VSrO3 [P21/m, monoclinic]
functional: r2SCAN+U
pressure derivative of the band gap: 14.0 meV/GPa
calculated slope of Eg versus the natural logarithm of volume: -1.09 eV
calculated volume deformation potential of the minimum direct band gap: -1.09 eV
logarithmic volume derivative of the magnetic moment: 0.08
bulk modulus (K): 77.6 GPa

Ba4HfRu3O12 [R-3m]
functional: DFT-r2SCAN
pressure derivative of the band gap: -11.6 meV/GPa
calculated slope of Eg versus the natural logarithm of volume: 1.53 eV
calculated volume deformation potential of the minimum direct band gap: 1.42 eV
logarithmic volume derivative of the magnetic moment: 0.63
bulk modulus (K): 132 GPa

Ga2SrAs2O7 [R32, rhombohedral]
functional: DFT-r2SCAN
pressure derivative of the band gap: -5.2 meV/GPa
calculated slope of Eg versus the natural logarithm of volume: 0.35 eV
calculated volume deformation potential of the minimum direct band gap: -0.25 eV
bulk modulus (K): 66.3 GPa

SnLi2Se3 [Cc, monoclinic]
functional: r2SCAN+rVV10
pressure derivative of the band gap: 56.3 meV/GPa
calculated slope of Eg versus the natural logarithm of volume: -1.68 eV
calculated volume deformation potential of the minimum direct band gap: -1.68 eV
bulk modulus (K): 29.8 GPa

TiNa3Cl6 [P21/c, monoclinic]
functional: r2SCAN+U
pressure derivative of the band gap: -21.2 meV/GPa
calculated slope of Eg versus the natural logarithm of volume: 0.53 eV
calculated volume deformation potential of the minimum direct band gap: 0.41 eV
logarithmic volume derivative of the magnetic moment: 0.05
bulk modulus (K): 24.9 GPa

Zr2CrIn2S6 [C2/m, monoclinic]
functional: DFT-r2SCAN
pressure derivative of the band gap: -53.0 meV/GPa
calculated slope of Eg versus the natural logarithm of volume: 2.01 eV
calculated volume deformation potential of the minimum direct band gap: 2.56 eV
logarithmic volume derivative of the magnetic moment: 0.19
bulk modulus (K): 37.9 GPa

ZnSe [R3m, rhombohedral]
functional: DFT-r2SCAN
pressure derivative of the band gap: 66.1 meV/GPa
calculated slope of Eg versus the natural logarithm of volume: -4.30 eV
calculated volume deformation potential of the minimum direct band gap: -4.30 eV
bulk modulus (K): 65.0 GPa
observed: ZnSe (F-43m): bulk modulus 62.4 GPa; ZnSe (zincblende, F-43m): pressure slope of the gap 70 meV/GPa (direct gap)

CaTiB2O6 [R-3, rhombohedral]
functional: DFT-r2SCAN
pressure derivative of the band gap: 21.9 meV/GPa
calculated slope of Eg versus the natural logarithm of volume: -2.71 eV
calculated volume deformation potential of the minimum direct band gap: -2.71 eV
bulk modulus (K): 123 GPa

NH4La(C2O4)2 [P21/c, monoclinic]
functional: r2SCAN+rVV10
pressure derivative of the band gap: -61.1 meV/GPa
calculated slope of Eg versus the natural logarithm of volume: 1.92 eV
calculated volume deformation potential of the minimum direct band gap: 2.05 eV
bulk modulus (K): 31.4 GPa

YbRbBr3 [Pnma, orthorhombic]
functional: r2SCAN+rVV10
pressure derivative of the band gap: 122 meV/GPa
calculated slope of Eg versus the natural logarithm of volume: -2.76 eV
calculated volume deformation potential of the minimum direct band gap: -2.76 eV
bulk modulus (K): 22.7 GPa

Sr2Fe3SbP6O24 [R3, rhombohedral]
functional: r2SCAN+U
pressure derivative of the band gap: 24.2 meV/GPa
calculated slope of Eg versus the natural logarithm of volume: -1.18 eV
calculated volume deformation potential of the minimum direct band gap: -1.18 eV
logarithmic volume derivative of the magnetic moment: 0.00
bulk modulus (K): 48.8 GPa

GeSiS4 [I-4]
functional: DFT-r2SCAN
pressure derivative of the band gap: -72.5 meV/GPa
calculated slope of Eg versus the natural logarithm of volume: 1.81 eV
calculated volume deformation potential of the minimum direct band gap: -0.28 eV
bulk modulus (K): 25.0 GPa